Q: What does r²SCAN give for triclinic copper(II) metavanadate (space group P-1, No. 2)?
A: The site moments (Cu) is 0.65 μB.
As measured, it has an ordered moment of 0.7 μB (triclinic, for Cu, 0 K, powder neutron diffraction with NMR extrapolation).

Task: estimate the r²SCAN result for tetragonal RuTa2 (space group I4/mmm, No. 139).
Answer: site moments (Ru) 0.23 μB

Task: estimate the r²SCAN+rVV10 result for monoclinic CrNaP2Se6 (space group C2, No. 5).
Answer: site moments (Cr) 2.89 μB

Task: estimate the r²SCAN+rVV10 result for tetragonal BaGaSr (space group I4mm, No. 107).
Answer: site moments (Ba) 0.04 μB and site moments (Ga) -0.05 μB

Task: estimate the r²SCAN+U result for orthorhombic CrO3Pu (space group Pnma, No. 62).
Answer: site moments (Pu) 4.42 μB

Task: estimate the r²SCAN+U result for monoclinic Ca2NbNiO6 (space group P21/m, No. 11).
Answer: site moments (Ni) 1.26 μB

Task: estimate the r²SCAN result for Sr6FeIr2O12 (space group C2/m).
Answer: site moments (Fe) 3.80 μB and site moments (Ir) 0.73 μB

Q: What does r²SCAN give for orthorhombic LaNiO3 (space group Pnma, No. 62)?
A: The site moments (Ni) is 0.98 μB.

Task: estimate the r²SCAN+rVV10 result for monoclinic BrIPu (space group C2/m, No. 12).
Answer: site moments (Pu) 5.29 μB and site moments (I) -0.04 μB

Q: What does r²SCAN give for B20 MnSi (space group P213)?
A: The site moments (Mn) is 2.19 μB and the site moments (Si) is -0.13 μB.
Experimentally, it has an ordered moment of 0.4 μB (cubic B20, for Mn, 0 K).

Task: estimate the r²SCAN result for tetragonal GeMoO4 (space group I41md, No. 109).
Answer: site moments (Mo) 1.09 μB

Task: estimate the r²SCAN+rVV10 result for rhombohedral Mn3Te8V (space group R-3m, No. 166).
Answer: site moments (Mn) 3.59 μB and site moments (V) 1.83 μB

Q: What does r²SCAN give for trigonal Ba3Mn2O9W (space group P-3m1, No. 164)?
A: The site moments (Mn) is 3.41 μB.

Task: estimate the r²SCAN+U result for BaFeTeO6 (space group P312).
Answer: site moments (Fe) 3.41 μB

Q: What does r²SCAN+rVV10 give for CaEuI4 (space group P2/m)?
A: The site moments (Eu) is 6.93 μB.

Task: estimate the r²SCAN result for paramontroseite vanadium(IV) oxide.
Answer: site moments (V) 0.85 μB